Calculations on Al2 Ga3 N4 P1 [Cm, no. 8] (biaxial ε_∥ = -2%, (010) plane) with PET-OMat-S (machine-learned potential) yield a cell volume per atom of 12 Å³/atom.
Calculations on A15 Ta3Sn (biaxial ε_∥ = -3.6%, (001) plane) with r2SCAN+SOC yield a cell volume per atom of 18 Å³/atom. In the lab, unstrained Ta3Sn (Pm-3n) shows a volume of 18.36 Å³/atom (diffraction).